First-principles data

LiCaAs (P-6m2)
functional: GW (G₀W₀@PBEsol)
calculated smallest direct gap: 1.895 eV

CuAu-ordered copper aluminum disulfide
functional: M11
calculated smallest direct gap: 7.922 eV
observed: CuAlS2 (chalcopyrite, I-42d): band gap = 3.49 eV (direct)

cubic AlIrTaLi (F-43m)
functional: HSE
calculated smallest direct gap: 2.084 eV

cubic aluminum nitride (AlN) (Fm-3m), under biaxial strain of -3% in the (110) plane, other dimensions fixed
functional: QSGW
calculated smallest direct gap: 9.293 eV
observed: AlN (F-43m): smallest direct gap = 5.93 eV (film, spectroscopic ellipsometry)

HfSnPtSe6 (R3)
functional: HSE12s
calculated smallest direct gap: 1.834 eV

rhombohedral Tl2MgCaCl6 (R-3)
functional: LDA
calculated smallest direct gap: 3.990 eV

tetragonal TiCu2Li2S4 (I-42m)
functional: HSE
calculated smallest direct gap: 2.933 eV

rhombohedral ordered AlAs0.75Sb0.25 (R3m)
functional: HSE
calculated smallest direct gap: 1.518 eV
mh* (harmonic average over directions): 0.274 m₀

rhombohedral ordered In0.2Ga0.8P0.4As0.6 (R3m)
functional: GGA-PBEsol
calculated smallest direct gap: 0.536 eV

rhombohedral MgPb2N6C6O6 (R-3), in the Ba2MgN6C6O6 lattice
functional: LDA
calculated smallest direct gap: 3.591 eV

orthorhombic Ca4OS3 (Pmn21)
functional: DD-RSH-CAM
calculated smallest direct gap: 4.920 eV

GeGaAsS (P3m1)
functional: HSE06+D3(BJ)
calculated smallest direct gap: 1.523 eV
mh* (harmonic average over directions): 0.393 m₀